DFT results

[r2SCAN+rVV10] FeB2 in Pnma: volume per atom = 7.0 Å³ per atom; vs lab value: FeB2 (P6/mmm): volume = 8.12 Å³/atom (diffraction)
[r2SCAN+rVV10, for one domain at 0 K] Lu3AlO6 in Cmc21: absolute c-axis piezoelectric strain coefficient d33 = 1.5 pC/N
[r²SCAN] TiNb5 in Cmmm: volumetric mass density = 7.94 g/cm^3, ΔE vs. competing phases = 20 meV per atom, cohesive energy = 6.12 eV per atom, electronic density of states at the Fermi level N(EF) = 1.47 per eV per atom
[r2SCAN's bands fitted to HSE06's (with spin-orbit coupling)] YVNi2Sn2 in R3m: bandgap of the input band structure (HSE06 with SOC) = 0.56 eV
[r²SCAN] Hf2NiGa3 in Cm, (0 0 1) surface, no spin: surface energy per unit area = 1.73 J/m2
[r²SCAN] KHo2CuSe4 in Cmcm: shear modulus G = 29 GPa, Young's modulus = 74 GPa
[strained cells' levels (r2SCAN, without spin-orbit coupling)] Cu2CdSiSe4 in I-42m, temperature: 300, bands: hse06, carriers: holes, doping: 19: deformation potential E_def of the valence band = 1.6 eV
[r2SCAN+rVV10] TaAl5 in P6322, (21-30) surface: surface energy per unit area = 1.64 J/m2
[r2SCAN+rVV10] Na8Au3 in R-3m: ωp,mid/ωp,max (principal values) = 1, α_sol (flat surface) = 25 %, daylight transmittance at a film thickness of 10 nm = 56 %, plasmonic quality factor −ε1/ε2 at 633 nm = 1.91, reflectivity R(λ = 633 nm) = 79 %, polarization contrast in reflectance at 633 nm = 9 points
[r2SCAN+rVV10 with the gap of HSE06, with independent particles] Cs2AsTe3 in P21/c: imaginary part of the film's refractive index at 193 nm = 1.68, index of refraction of the film at 193 nm = 1.95
[r²SCAN] Ca4Cu3Mn2O4S4 in Ibam: bulk modulus B0 = 100 GPa
[r²SCAN] Cs3FeO3 in P21/c: formation energy from the elements = -1.55 eV per atom
[r2SCAN+U] Cr4SiS8 in F-43m: largest local moment = 2.81 Bohr magnetons, magnetic polarization J = 0.00 T, magnetic energy difference ΔE = E_other − EFM (lowest-energy other order) = -10 meV per magnetic atom
[DD-RSH-CAM with spin-orbit coupling] CdZn3Se4 in P-43m: computed smallest vertical gap relative to the band gap Eg, both from DD-RSH-CAM = 0.00 eV
[HSE] BaGeTeO6 in P-6c2: computed direct gap Eg^dir = 5.32 eV
[BSE on r2SCAN] BaGa2Sb2O7 in C2: O K-edge XLD = 2.46 Mb, BSE depth of the lowest-energy O K-edge XAS peak below the CBM = 1.4 eV